Relaxed structures from a DFT study of Nb on Bi's site in Bi2Te3 (R-3m)

They can include metastable forms and reference structures, such as a clean host or a free molecule. Learned potentials proposed many of the starting structures, and made any amorphous part.

A periodic cell (Bi19NbTe30, charge +2), relaxed in DD-RSH-CAM:
50
Lattice="-10.9873 3.8061 0 -2.1975 6.3435 -10.4599 -2.1975 -8.8809 -10.4599" pbc="T T T"
Te -4.409 -2.507 -20.885
Bi -8.762 -0.098 -18.941
Bi -13.164 -0.002 -18.854
Te -13.199 2.534 -17.183
Te -10.956 -1.261 -17.131
Te -6.606 -1.326 -17.119
Te -8.757 -2.495 -14.265
Te -4.358 -2.462 -14.297
Te -13.171 -2.482 -14.246
Te -10.949 1.28 -14.188
Te -6.571 1.318 -14.219
Te -13.167 5.115 -14.211
Te -8.792 5.102 -14.214
Bi -6.579 -3.792 -12.567
Bi -13.219 0.005 -12.561
Bi -10.97 -3.795 -12.497
Bi -8.813 0 -12.52
Bi -4.408 0.033 -12.491
Bi -6.572 3.808 -12.5
Bi -10.956 3.867 -12.518
Bi -13.172 7.609 -12.5
Te -8.772 -5.068 -10.482
Te -10.99 -1.265 -10.454
Te -8.782 2.545 -10.399
Te -4.395 2.535 -10.439
Te -11.008 6.326 -10.423
Te -6.603 6.34 -10.413
Te -4.402 -4.865 -10.343
Te -6.39 -1.4 -10.331
Te -2.418 -1.342 -10.238
Bi -2.235 -6.427 -8.482
Nb -4.386 -2.559 -8.505
Bi -8.827 -2.482 -8.48
Bi -6.622 1.24 -8.408
Bi -10.993 1.325 -8.42
Bi -2.196 1.26 -8.347
Bi -4.395 5.023 -8.349
Bi -8.786 5.056 -8.345
Te -6.365 -3.697 -7.014
Te -2.461 -3.685 -6.94
Te -4.427 -0.293 -6.846
Te -8.848 -0.03 -6.681
Te -6.609 3.714 -6.634
Te -11.003 3.769 -6.61
Te -2.183 3.776 -6.627
Te -2.186 -1.22 -3.794
Te -8.774 2.572 -3.778
Te -4.379 2.559 -3.818
Bi -2.204 1.281 -2.085
Bi -6.596 1.316 -2.026

A periodic cell (Bi19NbTe30, net moment 2 μB), relaxed in DD-RSH-CAM with forces of up to 0.12 eV/Å left:
50
Lattice="-10.9873 3.8061 0 -2.1975 6.3435 -10.4599 -2.1975 -8.8809 -10.4599" pbc="T T T"
Bi -13.187 -0.002 -18.851
Bi -8.778 -0.014 -18.883
Te -13.209 2.519 -17.163
Te -10.985 -1.278 -17.133
Te -6.609 -1.304 -17.126
Te -8.761 -2.489 -14.254
Te -4.359 -2.483 -14.279
Te -13.177 -2.483 -14.249
Te -10.971 1.281 -14.165
Te -6.567 1.321 -14.245
Te -13.149 5.118 -14.199
Te -8.805 5.11 -14.202
Bi -10.985 -3.784 -12.506
Bi -6.567 -3.792 -12.545
Bi -13.197 0.001 -12.507
Bi -8.796 0.021 -12.534
Bi -4.396 0.012 -12.504
Bi -6.602 3.812 -12.482
Bi -10.969 3.863 -12.487
Bi -13.183 7.642 -12.499
Te -2.211 -8.866 -10.454
Te -8.79 -5.066 -10.474
Te -10.983 -1.258 -10.477
Te -6.592 6.337 -10.452
Te -4.422 -4.927 -10.374
Te -6.45 -1.363 -10.382
Te -8.777 2.541 -10.426
Te -4.398 2.526 -10.445
Te -10.999 6.341 -10.438
Te -2.312 -1.306 -10.332
Nb -4.396 -2.532 -8.627
Bi -2.216 -6.338 -8.427
Bi -8.755 -2.54 -8.407
Bi -6.592 1.213 -8.383
Bi -2.227 1.231 -8.363
Bi -11.03 1.267 -8.386
Bi -4.397 5.048 -8.379
Bi -8.791 5.052 -8.379
Te -6.386 -3.739 -6.94
Te -2.432 -3.716 -6.905
Te -4.409 -0.279 -6.814
Te -8.825 -0.059 -6.651
Te -6.609 3.733 -6.655
Te -11.007 3.759 -6.637
Te -2.215 3.768 -6.647
Te -2.186 -1.218 -3.789
Te -8.766 2.578 -3.784
Te -4.372 2.568 -3.815
Bi -2.203 1.277 -2.077
Bi -6.588 1.308 -2.026

A periodic cell (Bi19NbTe30, charge -1, net moment 3 μB), relaxed in DD-RSH-CAM:
50
Lattice="-10.9873 3.8061 0 -2.1975 6.3435 -10.4599 -2.1975 -8.8809 -10.4599" pbc="T T T"
Bi -13.189 -0.005 -18.856
Bi -8.776 -0.002 -18.874
Te -13.199 2.519 -17.161
Te -10.992 -1.286 -17.134
Te -6.604 -1.293 -17.127
Te -8.758 -2.478 -14.252
Te -4.361 -2.485 -14.267
Te -6.562 1.325 -14.265
Te -13.176 -2.484 -14.247
Te -10.97 1.281 -14.163
Te -13.148 5.115 -14.2
Te -8.813 5.098 -14.212
Bi -10.985 -3.781 -12.513
Bi -6.56 -3.786 -12.519
Bi -13.19 0.007 -12.484
Bi -8.774 0.023 -12.538
Bi -4.392 0.009 -12.504
Bi -10.977 3.843 -12.478
Bi -6.61 3.818 -12.487
Bi -13.196 7.646 -12.498
Te -8.789 -5.075 -10.48
Te -10.978 -1.257 -10.483
Te -6.596 6.327 -10.466
Te -4.419 -4.945 -10.391
Te -6.466 -1.349 -10.393
Te -2.302 -1.286 -10.36
Te -8.785 2.548 -10.438
Te -4.404 2.532 -10.448
Te -10.995 6.351 -10.448
Nb -4.386 -2.545 -8.589
Bi -2.198 -6.314 -8.405
Bi -8.736 -2.548 -8.408
Bi -11.045 1.25 -8.388
Bi -6.582 1.209 -8.365
Bi -2.236 1.223 -8.358
Bi -8.8 5.05 -8.391
Bi -4.396 5.057 -8.387
Te -6.408 -3.763 -6.93
Te -2.405 -3.742 -6.867
Te -4.413 -0.252 -6.818
Te -8.829 -0.064 -6.655
Te -6.608 3.744 -6.651
Te -11.02 3.752 -6.64
Te -2.223 3.77 -6.648
Te -2.192 -1.209 -3.794
Te -8.767 2.582 -3.791
Te -4.37 2.569 -3.809
Bi -2.21 1.292 -2.068
Bi -6.595 1.294 -2.039
Te -0.007 0.004 -0.012

A periodic cell (Bi19NbTe30, charge +1, net moment 1 μB), relaxed in DD-RSH-CAM with forces of up to 0.13 eV/Å left:
50
Lattice="-10.9873 3.8061 0 -2.1975 6.3435 -10.4599 -2.1975 -8.8809 -10.4599" pbc="T T T"
Bi -13.169 0.003 -18.855
Bi -8.763 -0.046 -18.916
Te -13.204 2.521 -17.152
Te -10.964 -1.272 -17.14
Te -6.605 -1.313 -17.124
Te -8.758 -2.494 -14.264
Te -4.357 -2.468 -14.286
Te -13.171 -2.482 -14.246
Te -10.959 1.287 -14.198
Te -6.579 1.325 -14.244
Te -13.156 5.118 -14.218
Te -8.801 5.105 -14.211
Bi -6.572 -3.787 -12.57
Bi -10.977 -3.787 -12.495
Bi -13.184 -0.006 -12.537
Bi -8.811 0.017 -12.532
Bi -4.408 0.026 -12.493
Bi -6.599 3.799 -12.487
Bi -10.964 3.87 -12.517
Bi -13.182 7.623 -12.503
Te -8.784 -5.065 -10.477
Te -10.987 -1.258 -10.475
Te -2.21 -8.853 -10.442
Te -4.403 -4.882 -10.358
Te -6.432 -1.383 -10.363
Te -8.777 2.542 -10.425
Te -4.401 2.531 -10.436
Te -11.007 6.332 -10.43
Te -6.594 6.354 -10.426
Te -2.365 -1.327 -10.279
Nb -4.4 -2.521 -8.578
Bi -2.215 -6.384 -8.457
Bi -8.773 -2.521 -8.406
Bi -6.634 1.222 -8.412
Bi -2.206 1.241 -8.359
Bi -11.028 1.274 -8.385
Bi -8.791 5.046 -8.367
Bi -4.393 5.038 -8.364
Te -6.367 -3.707 -6.94
Te -2.457 -3.711 -6.927
Te -4.433 -0.286 -6.838
Te -6.609 3.718 -6.654
Te -8.84 -0.053 -6.635
Te -11 3.767 -6.621
Te -2.193 3.767 -6.642
Te -2.191 -1.223 -3.794
Te -8.77 2.576 -3.778
Te -4.38 2.561 -3.816
Bi -2.205 1.265 -2.081
Bi -6.594 1.321 -2.019

A periodic cell (Bi19NbTe30, charge -2), relaxed in DD-RSH-CAM:
50
Lattice="-10.9873 3.8061 0 -2.1975 6.3435 -10.4599 -2.1975 -8.8809 -10.4599" pbc="T T T"
Bi -13.188 0 -18.874
Bi -8.767 -0.049 -18.912
Te -10.98 -1.272 -17.152
Te -13.199 2.527 -17.153
Te -6.607 -1.31 -17.135
Te -8.766 -2.458 -14.27
Te -4.365 -2.494 -14.254
Te -13.123 -2.405 -14.269
Te -10.921 1.288 -14.179
Te -6.531 1.303 -14.227
Te -13.137 5.142 -14.207
Te -8.885 5.051 -14.144
Bi -6.578 -3.852 -12.533
Bi -10.994 -3.754 -12.527
Bi -8.765 -0.011 -12.53
Bi -4.382 0.013 -12.489
Bi -13.172 0.05 -12.488
Bi -13.213 7.663 -12.508
Bi -11.053 3.78 -12.44
Bi -6.653 3.797 -12.427
Te -2.206 -8.864 -10.466
Te -8.795 -5.078 -10.476
Te -10.98 -1.25 -10.474
Te -6.572 6.329 -10.493
Te -4.428 -4.919 -10.41
Te -6.425 -1.366 -10.38
Te -8.806 2.531 -10.397
Te -4.407 2.526 -10.447
Te -11.055 6.347 -10.404
Te -2.382 -1.314 -10.215
Nb -4.425 -2.6 -8.559
Bi -2.184 -6.315 -8.387
Bi -8.76 -2.543 -8.417
Bi -6.593 1.209 -8.369
Bi -11.034 1.276 -8.358
Bi -4.387 5.032 -8.386
Bi -8.793 5.063 -8.403
Bi -2.236 1.27 -8.304
Te -6.38 -3.772 -6.976
Te -2.515 -3.696 -6.89
Te -4.456 -0.445 -6.875
Te -8.83 -0.059 -6.653
Te -6.612 3.737 -6.651
Te -11.018 3.771 -6.627
Te -2.232 3.771 -6.613
Te -2.234 -1.182 -3.787
Te -4.396 2.524 -3.796
Te -8.774 2.587 -3.788
Bi -2.217 1.291 -2.066
Bi -6.675 1.25 -1.977

A periodic cell (Bi19NbTe30, charge -2, net moment 2 μB), relaxed in DD-RSH-CAM:
50
Lattice="-10.9873 3.8061 0 -2.1975 6.3435 -10.4599 -2.1975 -8.8809 -10.4599" pbc="T T T"
Bi -13.183 0.012 -18.875
Bi -8.769 0 -18.893
Te -10.977 -1.26 -17.147
Te -6.62 -1.314 -17.124
Te -13.205 2.522 -17.149
Te -8.758 -2.484 -14.26
Te -4.364 -2.488 -14.26
Te -13.158 -2.44 -14.263
Te -6.568 1.308 -14.254
Te -10.941 1.293 -14.182
Te -13.137 5.118 -14.203
Te -8.85 5.066 -14.171
Bi -10.998 -3.755 -12.52
Bi -6.578 -3.839 -12.519
Bi -13.187 0.012 -12.494
Bi -8.775 0.008 -12.538
Bi -4.392 0.006 -12.506
Bi -6.635 3.786 -12.451
Bi -13.218 7.655 -12.505
Bi -11.011 3.815 -12.444
Te -8.801 -5.077 -10.475
Te -10.986 -1.253 -10.472
Te -6.582 6.318 -10.488
Te -4.399 -4.948 -10.426
Te -6.471 -1.344 -10.4
Te -8.803 2.535 -10.415
Te -4.411 2.525 -10.44
Te -11.048 6.34 -10.4
Te -2.34 -1.287 -10.3
Nb -4.41 -2.573 -8.584
Bi -2.198 -6.316 -8.388
Bi -8.746 -2.545 -8.409
Bi -6.59 1.18 -8.352
Bi -11.064 1.263 -8.359
Bi -4.395 5.037 -8.378
Bi -8.787 5.06 -8.392
Bi -2.248 1.239 -8.314
Te -6.427 -3.779 -6.928
Te -2.425 -3.746 -6.844
Te -4.447 -0.309 -6.803
Te -8.834 -0.069 -6.644
Te -6.619 3.738 -6.643
Te -11.02 3.77 -6.63
Te -2.231 3.775 -6.62
Te -2.212 -1.204 -3.802
Te -4.404 2.532 -3.792
Te -8.773 2.583 -3.779
Bi -2.227 1.266 -2.067
Bi -6.655 1.257 -1.988
Te -0.013 0.007 -0.01

A periodic cell (Bi19NbTe30, charge -4), relaxed in DD-RSH-CAM:
50
Lattice="-10.9873 3.8061 0 -2.1975 6.3435 -10.4599 -2.1975 -8.8809 -10.4599" pbc="T T T"
Te -15.345 1.249 -20.904
Bi -8.651 0.112 -18.932
Bi -13.169 -0.021 -18.767
Te -13.072 2.573 -17.162
Te -6.565 -1.316 -17.141
Te -10.882 -1.205 -17.116
Te -13.12 -2.697 -14.399
Te -4.367 -2.535 -14.449
Te -6.796 1.443 -14.305
Te -13.097 5.181 -14.266
Te -8.704 -2.45 -14.188
Te -10.896 1.314 -14.219
Te -8.768 5.143 -14.136
Bi -4.41 0.025 -12.774
Bi -13.156 -0.088 -12.729
Bi -10.964 -3.752 -12.482
Bi -6.499 -3.746 -12.456
Bi -8.785 0.084 -12.488
Bi -10.93 3.873 -12.461
Bi -13.201 7.633 -12.44
Bi -6.652 3.801 -12.336
Te -2.435 -1.403 -11.005
Te -8.715 -5.021 -10.485
Te -11.036 -1.204 -10.487
Te -4.377 2.463 -10.469
Te -8.841 2.582 -10.379
Te -10.985 6.348 -10.427
Te -6.538 6.351 -10.416
Te -4.237 -4.747 -10.322
Te -6.231 -1.256 -10.332
Nb -3.842 -2.22 -8.613
Bi -8.616 -2.374 -8.457
Bi -2.15 -6.388 -8.374
Bi -2.509 0.462 -8.368
Bi -11.825 1.376 -8.351
Bi -4.298 4.947 -8.349
Bi -6.647 1.246 -8.241
Bi -8.87 5.038 -8.249
Te -6.163 -3.551 -7.143
Te -2.613 -3.898 -6.659
Te -2.113 3.77 -6.655
Te -4.575 -0.373 -6.578
Te -8.798 -0.039 -6.645
Te -6.574 3.768 -6.576
Te -10.955 3.792 -6.46
Te -2.224 -1.212 -3.724
Te -8.727 2.575 -3.723
Te -4.332 2.619 -3.721
Bi -2.17 1.279 -2.079
Bi -6.608 1.284 -1.911

A periodic cell (Bi19NbTe30, charge -3, net moment 1 μB), relaxed in DD-RSH-CAM with forces of up to 0.14 eV/Å left:
50
Lattice="-10.9873 3.8061 0 -2.1975 6.3435 -10.4599 -2.1975 -8.8809 -10.4599" pbc="T T T"
Te -15.348 1.273 -20.882
Bi -8.672 0.087 -18.933
Bi -13.173 -0.01 -18.752
Te -13.09 2.585 -17.168
Te -6.567 -1.302 -17.141
Te -10.895 -1.234 -17.116
Te -4.377 -2.511 -14.452
Te -13.118 -2.703 -14.403
Te -6.791 1.438 -14.311
Te -13.072 5.188 -14.254
Te -8.714 -2.467 -14.202
Te -10.899 1.337 -14.209
Te -8.762 5.139 -14.122
Bi -4.415 0.019 -12.755
Bi -13.153 -0.055 -12.737
Bi -10.967 -3.761 -12.491
Bi -6.502 -3.749 -12.472
Bi -8.791 0.077 -12.509
Bi -10.934 3.915 -12.443
Bi -13.19 7.616 -12.433
Bi -6.638 3.794 -12.346
Te -2.442 -1.404 -10.969
Te -8.713 -5.02 -10.493
Te -11.036 -1.195 -10.497
Te -4.358 2.464 -10.454
Te -8.831 2.566 -10.376
Te -10.975 6.344 -10.419
Te -6.542 6.338 -10.411
Te -4.258 -4.771 -10.33
Te -6.25 -1.274 -10.347
Nb -3.898 -2.238 -8.6
Bi -8.648 -2.39 -8.454
Bi -2.169 -6.364 -8.416
Bi -2.452 0.527 -8.324
Bi -6.65 1.225 -8.291
Bi -11.77 1.363 -8.328
Bi -8.853 5.033 -8.285
Bi -4.301 4.961 -8.333
Te -6.184 -3.567 -7.172
Te -8.787 -0.039 -6.654
Te -2.584 -3.907 -6.633
Te -4.582 -0.291 -6.559
Te -6.579 3.759 -6.587
Te -2.114 3.777 -6.64
Te -11.009 3.754 -6.461
Te -2.21 -1.236 -3.736
Te -8.723 2.564 -3.713
Te -4.324 2.612 -3.735
Bi -2.149 1.27 -2.084
Bi -6.577 1.296 -1.915

A periodic cell (Bi19NbTe30, charge -2, net moment 2 μB), relaxed in DD-RSH-CAM:
50
Lattice="-10.9873 3.8061 0 -2.1975 6.3435 -10.4599 -2.1975 -8.8809 -10.4599" pbc="T T T"
Bi -13.174 0.007 -18.87
Bi -8.759 0.012 -18.893
Te -13.197 2.523 -17.152
Te -10.973 -1.256 -17.14
Te -6.605 -1.302 -17.133
Te -13.175 -2.473 -14.258
Te -8.759 -2.483 -14.253
Te -4.363 -2.495 -14.267
Te -6.566 1.319 -14.263
Te -10.95 1.284 -14.188
Te -13.137 5.117 -14.205
Te -8.824 5.081 -14.195
Bi -10.995 -3.762 -12.518
Bi -6.574 -3.812 -12.518
Bi -13.184 0.001 -12.503
Bi -8.773 0.031 -12.545
Bi -4.378 0.009 -12.524
Bi -10.982 3.826 -12.466
Bi -6.628 3.796 -12.464
Bi -13.209 7.66 -12.503
Te -8.797 -5.074 -10.478
Te -10.977 -1.251 -10.481
Te -6.59 6.322 -10.477
Te -4.397 -4.939 -10.415
Te -6.458 -1.348 -10.395
Te -2.302 -1.279 -10.352
Te -8.789 2.542 -10.428
Te -4.407 2.526 -10.449
Te -11.017 6.354 -10.431
Nb -4.376 -2.547 -8.601
Bi -2.184 -6.319 -8.391
Bi -8.737 -2.541 -8.424
Bi -6.585 1.204 -8.358
Bi -11.047 1.255 -8.366
Bi -4.39 5.044 -8.392
Bi -8.788 5.067 -8.386
Bi -2.233 1.232 -8.345
Te -6.406 -3.755 -6.951
Te -2.407 -3.73 -6.858
Te -4.407 -0.271 -6.817
Te -8.825 -0.063 -6.651
Te -6.611 3.748 -6.649
Te -11.009 3.776 -6.64
Te -2.221 3.78 -6.642
Te -2.211 -1.205 -3.795
Te -4.39 2.544 -3.796
Te -8.769 2.58 -3.786
Bi -2.221 1.269 -2.057
Bi -6.627 1.276 -2.019
Te -0.006 0.008 -0.012
